Gd2O3 (Ia-3): theory against experiment

### Shear modulus
| source | value | notes |
|---|---|---|
| DFT-r2SCAN | 59 GPa | calculated |
| expt. | 55 GPa | cubic, 293 K |

### Electronic dielectric constant
| source | value | notes |
|---|---|---|
| DFT-PBEsol | 4.53 | calculated |
| DFT-HSE06 | 3.73 | calculated |
| r2SCAN shifted to the HSE06 gap | 3.82 | calculated |
| HSE06, on the structure from r2SCAN | 3.74 | calculated |
| expt. | 4.4 | square of refractive index |
| expt. | 4.41 | square of refractive index |

### Highest zone-center phonon (calculated without LO-TO splitting)
| source | value | notes |
|---|---|---|
| DFT-PBEsol | 557 cm⁻¹ | calculated |
| DFT-r2SCAN | 567 cm⁻¹ | calculated |
| expt. | 569 cm⁻¹ | powder, Raman |